| Formula | Symmetry | System | experiment | Theory | Volume [Å³/atom] |
|---|---|---|---|---|---|
| Hf2Mo | C2/m | - | - | GGA-PBEsol | 19 |
| MnFe8Ni3 | Pmmm | under 7.5 GPa pressure | - | r²SCAN | 11 |
| Nb4GaO8 | F-43m | - | - | GGA-PBEsol | 12 |
| CaSeO3 | P21/c | - | - | r²SCAN | 14 |
| ZrTa3C4 | C2/m | +1.6% axial strain in the [100] direction | - | PET-OMAD-S (machine-learned potential) | 11 |
| Ta8Co3NiAl12 | R-3m | at 10 GPa | - | r²SCAN | 14 |
| MnFe4Pt15 | P4/mmm | - | - | PET-OMat-S (machine-learned potential) | 15 |
| Li4NCl | R-3m | +3% equibiaxial strain in (10-10) | - | optB88-vdW | 13 |
| C10H14MgN4O8 | P-1 | +0.75% equibiaxial strain in (001) | unstrained C10H14MgN4O8 (P-1): volume = 9.69 Å³/atom (293 K, diffraction) | SevenNet-l3i5+D3(BJ) (machine-learned potential) | 9 |
| HfZr2Pd4Ge2Si2 | Immm | - | - | HSE | 16 |
| Hf2Sn3S4Se6 | P3m1 | +1.5% equibiaxial strain in (0001) | - | rev-vdW-DF2 | 25 |
| iron monoboride (FeB) | P-6m2 | +0.75% axial strain in the [1-100] direction | unstrained FeB (Pnma): volume = 8.23 Å³/atom (300 K, diffraction) | DFT-LDA | 8 |